DFT results

At the r2SCAN+rVV10 level, lithium europium beryllium germanide (Li2EuBe2Ge2) (R-3m) shows an energy of formation of -0.42 eV per atom.

At the DFT (r2SCAN) level, BaSrCrRuO6 (F-43m) shows an energy of formation of -2.40 eV per atom.

According to r2SCANh, barium lead titanium oxide (Ba2PbTiO5) (P4mm) has an energy of formation of -2.72 eV per atom.

According to DFT (r2SCAN), CsCl-type AgLa (Pm-3m) has an energy of formation of -0.26 eV per atom.

According to r2SCAN+rVV10, sodium tin phosphide (NaSnP) (P63mc) has an energy of formation of -0.39 eV per atom.

At the r2SCAN+rVV10 level, silver bismuth sulfide (Ag3BiS3) (P2/c) shows an energy of formation of -0.18 eV per atom.

At the DFT (PBE) level, intermetallic La4Os3 (I-43d) shows an energy of formation of 0.16 eV per atom.

At the r2SCAN+U level, sodium titanium oxide (Na5Ti3O8) (F222) shows an energy of formation of -2.64 eV per atom.

At the LAK level, strontium magnesium phosphide (SrMg5P4) (P-3m1) shows an energy of formation of -0.92 eV per atom.

According to r2SCAN+rVV10, BiCaClO2 (Pcca) (no spin) has an energy of formation of -2.22 eV per atom.

According to DFT (r2SCAN), Rb3Mn2Fe2S6 (C2/m) has an energy of formation of -1.11 eV per atom.

At the r2SCAN+rVV10 level, intermetallic Cs3Mg2ZnBi3 (Pmmn) shows an energy of formation of -0.54 eV per atom.

At the DFT (r2SCAN) level, magnesium tin phosphide (Mg4SnP4) (P-43m) shows an energy of formation of -0.44 eV per atom.

According to DFT (PBE), scandium manganese germanide (Sc3Mn2Ge3) (Cmcm) has an energy of formation of -0.60 eV per atom.

According to DFT (r2SCAN), uranium oxide (UO3) (P4/mbm) (no spin) has an energy of formation of -3.23 eV per atom. As measured, UO3 (phase not stated) has a formation enthalpy of -292 kcal/mol, or -3.166 eV/atom.

According to DFT (r2SCAN), intermetallic SrCa2CdPb2 (P-3m1) has an energy of formation of -0.59 eV per atom.

According to DFT (r2SCAN), intermetallic TiNi6Al (P4/mmm) has an energy of formation of -0.45 eV per atom.

At the r2SCAN+rVV10 level, AsBiPoS2 (P21/c) shows an energy of formation of -0.19 eV per atom.

According to r2SCAN+rVV10, NiMnS2 (R3m) has an energy of formation of -0.70 eV per atom.

At the DFT (r2SCAN) level, NaClO2 (C2/c) shows an energy of formation of -0.72 eV per atom. In experiments on NaClO2 (C2/c), the formation enthalpy is -72.65 kcal/mol, or -0.7876 eV/atom (298 K).

At the r2SCAN+U level, chromium vanadium oxide (Cr5V3O16) (P1) shows an energy of formation of -2.26 eV per atom.

At the r2SCAN+rVV10 level, lead gallium chloride (Pb2GaCl7) (Pmn21) shows an energy of formation of -1.42 eV per atom.

At the r2SCAN+U level, KFeO2 (Ama2) shows an energy of formation of -1.77 eV per atom. Experiment gives KFeO2 (Pbca) a formation enthalpy of -691 kJ/mol (298 K, thermochemical tables).

According to DFT (r2SCAN), CsCu2F7 (I4/mmm) has an energy of formation of -1.98 eV per atom.